First-principles data

With LDA, we obtain for Mo1 Pt2 Y1 (Amm2, no. 38) (remark: doubtful: the average over energy may be far from the value at the Fermi level itself, and can even change the other way) an electronic density of states near the Fermi level (within about 0.2 eV) of 0.699 states/eV per atom and an average electron speed at the Fermi level of 2.707 10⁵ m/s.
With LDA, we obtain for B4 N3 P1 (P-6m2, no. 187) a conduction-band effective mass of 0.07 m_e.
With PBEsol, we obtain for Al1 As1 P1 Tl1 (R3m, no. 160) an average volume per atom of 24.9 Å3/atom.
With PBE, we obtain for Cd3 O4 Sr1 (Pm-3m, no. 221) (lattice fixed to that of SrEu3O4) (remark: doubtful) an electronic density of states near the Fermi level (within about 0.2 eV) of 0.044 states/eV per atom.
Calculations on Ge1 Pd1 Pt3 Si3 (Pm, no. 6) (pressurized to 16 GPa) with PBE yield a cell parameter a of 5.539 Å, a b of 3.516 Å, a lattice parameter c of 5.937 Å, a density of 12.19 g/cc, an avg. NN distance r_NN of 2.417 Å and a mean distance between the palladium site and the 10 closest atoms of 2.627 Å.
Calculations on ordered Ba0.5Ca0.5NbO3 (P4/mmm, no. 123) with PBE yield a formation energy from the elements of -2.81 eV/atom.
Calculations on Gd3Co6Sn5 (Immm) with PBE+U yield a largest on-site spin moment of 6.970 μB.
With MS2, we obtain for an atomically thin sheet of Br1 Ni1 S1 a vacuum work function of 5.13 eV.
In the lab, CdTiO3 (R-3) shows a density of 5.8 g/cm³ (ilmenite) and a = 5.248, c = 14.906 Å (ilmenite, low-temperature form). Calculations on ilmenite-type cadmium titanium oxide with PBEsol yield a density of 5.908 g/cc, an avg. NN distance r_NN of 1.950 Å, a cell parameter a of 5.237 Å, a lattice parameter c of 14.79 Å and a d_min(Cd–any atom) of 2.207 Å.
Calculations on WAs (I41md) with LAK yield an electronic density of states near the Fermi level (within about 0.2 eV) of 0.539 states/eV per atom and an average electron speed at the Fermi level of 4.638 10⁵ m/s.
With PBE, we obtain for Rb2PtF6 (P-3m1) (remark: without LO-TO splitting) an ω_max(Γ) of 550 cm⁻¹.
Experiment gives Nb2O5 (amorphous) a band gap of 3.4 eV. With HSE06@PBE, we obtain for Nb2O5 (niobia) (Cmmm, no. 65) a computed band gap of 3.40 eV.
Calculations on MoAlN2 (P4/mmm) with PBE yield a lowest ω_opt(Γ) (< 0 if imaginary) of 147.7 cm⁻¹.
Calculations on B4 Fe7 V1 (Cmm2, no. 35) with PBEsol yield an electronic density of states near the Fermi level (within about 0.4 eV) of 0.961 states/eV per atom, a degree of spin polarisation around E_F of 1.09 % and a largest on-site spin moment of 1.695 μB.
With r2SCAN, we obtain for InGaTe2 (P-6m2) a computed E_g (direct) of 0.731 eV.
Calculations on PbSnSSe (P4/mmm) (+2% uniaxial strain along [110]) with LDA yield an average volume per atom of 25.9 Å3/atom.
With PBE, we obtain for Mg2 O6 P1 Y1 (Cc, no. 9) a density of 3.781 g/cc, an avg. NN distance r_NN of 1.822 Å, a cell parameter a of 10.89 Å, a b of 8.030 Å, a lattice parameter c of 5.707 Å and an interaxial angle β in the conventional cell of 111.4 deg.
Calculations on Li3 O12 Te4 V1 (P1, no. 1) with r2SCAN (remark: doubtful: it includes the strain energy of another functional's geometry) yield a formation energy from the elements of -1.62 eV/atom.
Calculations on ordered Ge0.25Si0.75 (C2, no. 5) (ε_biax = -3% in the (001) plane) with PBEsol yield a computed band gap of 0.00 eV.
With HSE06@PBE, we obtain for an atomically thin sheet of InSe (indium(II) selenide) an electron affinity χ of 3.40 eV.
With PBE, we obtain for C1 N1 Ti2 (R-3m, no. 166) an electronic density of states near the Fermi level (within about 0.4 eV) of 0.320 states/eV per atom and a ΔE vs. P-3m1 order of -19.17 meV/atom.
Calculations on Ba1 Pb1 S2 (R-3m, no. 166) (uniaxially strained by -2% along [11-20]) with PBEsol yield a lattice parameter c of 21.37 Å, a density of 5.912 g/cc, an avg. NN distance r_NN of 3.030 Å, a shortest Pb–neighbor distance in the first coordination shell of 3.002 Å, a first-shell Pb bond distance (max.) of 3.023 Å and an average strain perpendicular to the loading direction of 0.646 %.
Calculations on Al5 Cu1 Pt2 (Pm, no. 6) (ε_biax = +3% in the (010) plane) with PBEsol yield an electronic density of states near the Fermi level (within about 0.2 eV) of 0.308 states/eV per atom, a strain energy of 5.027 meV/atom and a ⟨σ_∥⟩ (tension positive) of 2.546 GPa.
With LDA, we obtain for MnLi (Pm-3m) a magnetization M of 0.00 μB per atom.
Experiment gives Cl3 Cs1 Cu2 (Cmcm) a volume of 26.35 Å³/atom (diffraction). Calculations on Cl3 Cs1 Cu2 (Cmcm, no. 63) with r2SCAN yield an average volume per atom of 26.3 Å3/atom.
Calculations on S2 Se2 Sn1 W1 (P3m1, no. 156) (lattice fixed to that of SnGeS2Se2) with rVV10 yield an avg. NN distance r_NN of 2.609 Å and a mean distance between the tungsten site and the 6 closest atoms of 2.582 Å.
With PBEsol, we obtain for InSb (P4/mmm) an electronic density of states near the Fermi level (within about 0.2 eV) of 0.500 states/eV per atom and an average electron speed at the Fermi level of 9.969 10⁵ m/s.
With LDA, we obtain for ordered InTe0.5Se0.25S0.25 (Fmm2, no. 42) an average volume per atom of 27.7 Å3/atom.
With WC, we obtain for Ge1 Ni3 Pd3 Si2 (P-6, no. 174) an electronic density of states near the Fermi level (within about 0.2 eV) of 0.247 states/eV per atom.
With PBEsol, we obtain for Hf1 Rb4 Se4 (P-43m, no. 215) a bulk modulus of 16 GPa.
With rev-vdW-DF2, we obtain for GeBiSbTe4 (R3m) (-1% biaxial strain in the (0001) plane) an average volume per atom of 31.5 Å3/atom.
With PBEsol, we obtain for Na6 Sb2 Zn1 (C2/m, no. 12) an average volume per atom of 27.7 Å3/atom.